At the PBEsol level, FeCrSr4O6 (space group C2/m, #12) (+0.8% uniaxial strain along [001]) (remark: doubtful) shows a mean atomic volume of 14.2 Å^3/atom.
At the r²SCAN level, Y4Sb3S (space group Pmm2, #25) shows a mean atomic volume of 28.7 Å^3/atom.
At the PBEsol level, wurtzite GaAs (space group P63mc) (-1.5% biaxial strain in the (11-20) plane) shows a mean atomic volume of 22.2 Å^3/atom. Experiment gives unstrained GaAs (F-43m) a volume of 22.59 Å³/atom (diffraction).
At the r²SCAN level, Al2In3N4As (space group Imm2, #44) (+0.8% biaxial strain in the (001) plane) shows a longest In–neighbour distance in the first coordination sphere of 2.209 Å and a (001) out-of-plane strain of -1.022 %.
At the PBE+U level, GdFe9Ga4B (space group I4/mcm) shows a mean atomic volume of 13.6 Å^3/atom.
At the PBEsol level, Sc3SiN2 (space group P6_3/mmc, #194) (at 6 GPa) shows a mean atomic volume of 13.1 Å^3/atom.
At the r²SCAN level, LuPt2Al (space group Fm-3m) shows a mean atomic volume of 17.1 Å^3/atom.
According to HSE06, NpH3 (space group P-3m1, #164) (+3.6% biaxial strain in the (0001) plane) has a calculated E_g of 0.00 eV.
At the HSE06 level, In3Sc4N7 (space group I4/mmm, #139) (I4/mmm order with 19% unlike pairs) shows a calculated minimum vertical band gap of 1.291 eV and an energy relative to the I4mm ordering of -13.37 meV per atom.
At the r²SCAN-L level, MnPdRhFe (space group I-4m2, #119) shows a calculated E_g of 0.00 eV.
At the GW (G₀W₀@PBEsol) level, InBrF (space group C2/m, #12) shows a calculated minimum vertical band gap of 3.531 eV.
At the PBEsol level, IrTa7 (space group Pm-3, #200) shows a compression modulus of 235 GPa.
According to PBEsol, orthorhombic WP has a compression modulus of 244 GPa.
According to CHGNet 0.3.0 (machine-learned potential), HfBa2STe2Se (space group Immm, #71) (+1.6% biaxial strain in the (010) plane) has a strain energy of 2.285 meV per atom and a ⟨σ_∥⟩ (tension positive) of 0.649 GPa.
According to HSE06, SnNaAs (space group P6_3mc, #186) (remark: doubtful: it includes the strain energy of another functional's geometry) has a formation energy of -0.37 eV per atom.
At the PBEsol level, β′-MoO3 (at 4.5 GPa) shows a mean atomic volume of 12.0 Å^3/atom. Experimentally, MoO3 (P21/c) at ambient pressure has a volume of 13.34 Å³/atom (diffraction).
According to PET-OMat-S (machine-learned potential), HgBa5 (space group C2/m, #12) has a compression modulus of 10 GPa.
According to HSE06, Bi2BaSe6 (space group P-31m, #162) (remark: doubtful: it includes the strain energy of another functional's geometry) has a formation energy of -0.46 eV per atom.
According to HSE06, MgLa2O4 (space group Cmce) has a m_e* of 1.01 m_e.
According to r²SCAN, L12 PtFe3 has a mean atomic volume of 13.1 Å^3/atom. Experimentally, it has a volume of 12.97 Å³/atom (diffraction).
At the PBEsol level, CuCo9WNb (space group R3m, #160) shows a formation energy of 0.00 eV per atom.
According to r²SCAN, SnTa2O6 (space group C2/m, #12) (-0.8% biaxial strain in the (001) plane) has a hole effective mass m_h* harmonically averaged over directions of 1.661 m_e, a strain energy of 1.474 meV per atom and a ⟨σ_∥⟩ (tension positive) of -1.825 GPa.
At the PBEsol level, TiCu2Al (space group P63/mmc) (+1.5% biaxial strain in the (0001) plane) shows a DOS within ~0.2 eV of E_F of 0.431 states/eV per atom, a strain energy of 5.547 meV per atom and a ⟨σ_∥⟩ (tension positive) of 4.567 GPa.
According to TM, CoPt7 (space group Fm-3m) (spins alternating (111) planes) has a DOS within ~0.4 eV of E_F of 1.093 states/eV per atom and a largest local magnetic moment (spin contribution) of 2.191 μ_B.